Simulation summary

ordered CdSe<sub>0.5</sub>Te<sub>0.5</sub> [#160] | Stillinger-Weber (force field) | average volume per atom: 31 A^3/atom
MnRh2O4 [Fd-3m] | r²SCAN | lattice constant a: 8.619 Å | mass per unit volume: 6.737 g cm⁻³ | average nearest-neighbour interatomic distance: 2.047 Å [experiment: a = 8.613 Å (powder, diffraction)]
MgZnSeTe [Pmm2], +1% biaxial strain in the (001) plane | PBEsol | average volume per atom: 27 A^3/atom
RhCu [R-3m] | PBE | average volume per atom: 13 A^3/atom
Ag3NbS4 [P-43m] | PBE | elastic tensor component C<sub>44</sub>: 7.68 GPa | Poisson's ratio from the Hill-averaged bulk and shear moduli: 0.277 | longitudinal sound speed in the polycrystalline material: 3.089 km s⁻¹ | polycrystalline transverse sound velocity: 1.716 km s⁻¹ | elastic Debye temperature θ<sub>D</sub>: 186.0 K
face-centered cubic niobium | revPBE (remark: doubtful: the cell is unstable against strain in DFT) | elastic tensor component C<sub>11</sub>: -11.93 GPa | elastic tensor component C<sub>12</sub>: 243.9 GPa | elastic tensor component C<sub>44</sub>: -44.73 GPa
EuPtIn [#62] | PBE+U | total magnetic moment per atom: 2.4 μ_B/atom
NiRu [#123] | PBE | mass per unit volume: 10.71 g cm⁻³ | average nearest-neighbour interatomic distance: 2.596 Å | lattice constant a: 2.596 Å | unit-cell parameter c: 3.676 Å | average nearest-neighbor distance at the 12-coordinate Ru site: 2.597 Å